First-principles data

When a sheet of Cr3CoS4Br4 (+2.4% uniaxial strain along a shortest lattice vector) is calculated with DFT-PBEsol, the calculated band gap is 0.00 eV.
We ran LDA (VWN) on barium metatitanate (#221) (in the unit cell of SrTiO3) and found that its calculated band gap is 1.82 eV. In experiments on unstrained BaTiO3 (Pm-3m), the band gap is 3.41 eV (thermal gap from high-temperature equilibrium conductivity (above 600 C), conductivity minimum vs PO2).
When GeMoSi7W3 (#38) (+3% (010) biaxial strain) is calculated with revTPSS, the calculated band gap is 0.00 eV.
We ran DFT-r2SCAN on GeSi7 (#25) ([100], [010] shear strain component = +4.5%) and found that its calculated band gap is 0.38 eV.
When AlAs2Ga (#156) is calculated with DFT-PBE, the calculated band gap is 0.59 eV.
We ran DFT-PBEsol on CdPbTe2 (#31) and found that its calculated band gap is 0.00 eV.
We ran DFT-PBE on BiScSe2Te (#160) and found that its calculated band gap is 0.72 eV.
We ran HSE06@PBE on AlGa2P3 (#44) and found that its calculated band gap is 2.27 eV.
We ran DFT-PBEsol on inverse perovskite barium lithium fluoride ([110], [001] shear strain component = +4.5%) and found that its calculated band gap is 6.49 eV. As measured, unstrained LiBaF3 (Pm-3m) has a band gap of 9.8 eV.
We ran DFT-PBEsol on CNNbW (#156) and found that its calculated band gap is 0.00 eV.
When As6Ga8PSb (#25) (+2% (001) biaxial strain) is calculated with DFT-PBEsol (remark: doubtful: the gap is so narrow that the bands may be crossed or inverted), the calculated band gap is 0.09 eV.
When Hg2Pt (#123) (uniaxially strained by -1.5% along [110]) is calculated with DFT-r2SCAN, the calculated band gap is 0.00 eV.
We ran HSE06@PBE on sodium iodide (#225) (pressure: 1 GPa) and found that its calculated band gap is 4.73 eV. As measured, NaI (Fm-3m) at ambient pressure has a band gap of 6.0 eV.
We ran DFT-r2SCAN on Fe2Pd3Pt3 (#99) and found that its calculated band gap is 0.00 eV.
We ran GW (G0W0@PBEsol) on hexagonal yttrium sesquioxide (#164) and found that its calculated band gap is 5.91 eV. Measurements on Y2O3 (bixbyite, Ia-3) find a band gap of 5.5 eV.
We ran DFT-PBE on NiPtRu2 (#123) (uniaxially strained by -1.2% along [100]) and found that its calculated band gap is 0.00 eV.
When Al3CuNi (#156) ([1-100], [0001] shear strain component = +1.2%) is calculated with DFT-PBEsol, the calculated band gap is 0.00 eV.
We ran PBE0+D3(BJ)-ATM on BST 50/50 (#99) (-0.8% (001) biaxial strain) and found that its calculated band gap is 4.08 eV. Experimentally, Ba0.5Sr0.5TiO3 (alloy, Pm-3m) has an optical gap of 3.2 eV (film, spin-coated at 8000 rpm on Si, annealed at 850 C, Tauc plot from reflectance).
When Ag5Cl2PS4 (#38) ([001], [100] shear strain component = +1.12%) is calculated with DFT-PBE, the calculated band gap is 1.47 eV. When unstrained Ag5Cl2PS4 (Amm2) is measured, the optical gap is 2.71 eV (at room temperature, by diffuse reflectance).
When Co4Ir (#139) is calculated with DFT-PBEsol, the calculated band gap is 0.00 eV.
When magnesium metagermanate (#99) (pressure: 0.5 GPa) is calculated with DFT (LDA), the calculated band gap is 1.23 eV. Measurements on MgGeO3 (Pbca) at ambient pressure find an optical gap of 5.68 eV (polycrystal, 295 K, diffuse reflectance).
We ran DFT-r2SCAN on Cl2Li5PS4 (#38) (uniaxially strained by +1.5% along [010]) and found that its calculated band gap is 3.21 eV.
When KLiNb2O6 (#155) is calculated with DFT-PBEsol, the calculated band gap is 1.92 eV.
We ran DFT (LDA) on Al5AuW2 (#123) (pressure: 15 GPa) and found that its calculated band gap is 0.00 eV.